DFT results

anosovite-type Ta3N5 | HSE06+D3 | V/N: 12 Å³ per atom; vs observed: volume = 12.82 Å³/atom (diffraction)
half-Heusler HfCoSb | r2SCAN+D4 | V/N: 18 Å³ per atom
Ta4AlC3 MAX phase | revPBE | V/N: 13 Å³ per atom; vs observed: volume = 12.64 Å³/atom (293 K, diffraction)
hexagonal Ti5Si3 | BLYP | V/N: 16 Å³ per atom; vs observed: volume = 15.57 Å³/atom (diffraction)
triclinic CuWO4 (P-1) | PBE+D3 | V/N: 11 Å³ per atom; vs observed: volume = 11.02 Å³/atom (diffraction)
calcite CaCO3 | r²SCAN | V/N: 12 Å³ per atom; vs observed: volume = 12.27 Å³/atom (diffraction)
cubic YPtSb (F-43m) | GGA-PBEsol | V/N: 23 Å³ per atom; vs observed: volume = 23.05 Å³/atom (diffraction)
hexagonal Fe2BP3O12 (P63/m) | r²SCAN | V/N: 12 Å³ per atom; vs observed: volume = 11.52 Å³/atom (293 K, diffraction)
orthorhombic SrH2 | PET-OMATPES (a learned potential that was trained on r2SCAN), at its own relaxed structure and not DFT's | V/N: 15 Å³ per atom; vs observed: volume = 14.93 Å³/atom (293 K, diffraction)
monoclinic Cs2ZnGe3S8 (P21/c) | optB88-vdW (remark: it relaxed far from the starting structure) | V/N: 27 Å³ per atom; vs observed: volume = 27.55 Å³/atom (293 K, diffraction)
orthorhombic YNiSi3 (Cmmm) | HSEsol | V/N: 16 Å³ per atom; vs observed: YNiSi3 (Amm2): volume = 16.59 Å³/atom (diffraction)
Fe2SiO4 olivine | GGA-PBE | V/N: 11 Å³ per atom; vs observed: volume = 10.78 Å³/atom (296 K, diffraction)